Computed values

PBEsol gives MgCu2SiTe3S (Pc) a calculated minimum direct energy gap of 0.817 eV.

r2SCAN gives Ag3InSnBi (R3, no. 146) (remark: doubtful) an average DOS within approximately ±0.2 eV of the Fermi level of 0.285 states/eV per atom.

PET-MAD-S 1.6 (machine-learned potential) predicts that In4BAs4Sb (R3m, no. 160) has an E_f of 0.0 eV atom⁻¹.

PBEsol gives Ni6Cu2Zn (Fmmm) (remark: without LO-TO splitting) a highest-frequency Γ mode without LO–TO splitting of 271 cm⁻¹.

r2SCAN0 predicts that CH3Cl (Cmc21, no. 36) (external pressure of 1.5 GPa) has a calculated band gap E_g of 8.3 eV.

MGGAC gives xenon (Im-3m, no. 229) (+2.4% shear, axes [001] and [110]) an effective mass of electrons of 0.48 m_0.

LDA predicts that K2Ag (P6/mmm) has a mean atomic volume of 33 Å^3/atom.

MACE-MPA-0 (machine-learned potential) gives Te2SeSO8 (Cm, no. 8) (uniaxial strain ∥ [100]: -2.4%) a mean atomic volume of 16 Å^3/atom.

PBEsol gives Cd8SeS3Te4 (Pm, no. 6) (external pressure of 4 GPa) (remark: doubtful: the gap is so narrow that the bands may be crossed or inverted) a calculated band gap E_g of 0.0 eV.

PET-MAD-S 1.6+D3(BJ) (machine-learned potential) gives Cs2NaSbBr6 (Fm-3m, no. 225) a v_L (polycrystal) of 2.769 km/s, a polycrystalline shear wave velocity of 1.556 km/s and a Debye temperature derived from elastic moduli of 156.6 K.

In experiments on unstrained Ba2Si3O8 (P21), the volume is 15.67 Å³/atom (diffraction). r2SCAN gives Ba2Si3O8 (P21) (+0.75% biaxial strain in the (001) plane) a mean atomic volume of 16 Å^3/atom.

r2SCAN predicts that HfTi3CrC5 (R3m, no. 160) has a mean atomic volume of 10 Å^3/atom.

PBEsol predicts that Mn2Au4Zn3 (C2/m) has an E_f of -0.1 eV atom⁻¹.

N12 predicts that LiCu2SbS4 (I-42m, no. 121) has a mean atomic volume of 20 Å^3/atom.

revPBE0 predicts that CdHg3S4 (Pmm2, no. 25) has a calculated band gap E_g of 1.5 eV.

r2SCAN-L gives Li2ThAs2 (P-3m1) a mean atomic volume of 22 Å^3/atom.